DFT (PBE) predicts that BaS2 (barium sulfide) (#15) has an a of 9.318 Å, a b lattice parameter of 4.805 Å, a length of lattice vector c of 9.084 Å, a density ρ of 3.727 g cm⁻³, a mean nearest-neighbor separation of 2.469 Å and a conventional unit cell angle β of 118.0 deg. Experimentally, it has a = 9.299, b = 4.736, c = 8.993 Å (diffraction, on the paper's own axes) and a density of 3.84 g/cm³ (YbS2 type, single crystal, X-ray density, X-ray diffraction).

DFT (PBE) predicts that corundum-type Ti2O3 (#167) has an a of 5.100 Å and a length of lattice vector c of 14.01 Å. When it is measured, a = 5.16, c = 13.57 Å.

r2SCAN meta-GGA predicts that In2GaSb3 (indium gallium antimonide) (#156) has an a of 4.544 Å and a length of lattice vector c of 11.15 Å.

r2SCAN meta-GGA predicts that TiSi (titanium silicide) (#65) has an a of 3.636 Å, a b lattice parameter of 4.179 Å and a length of lattice vector c of 3.798 Å.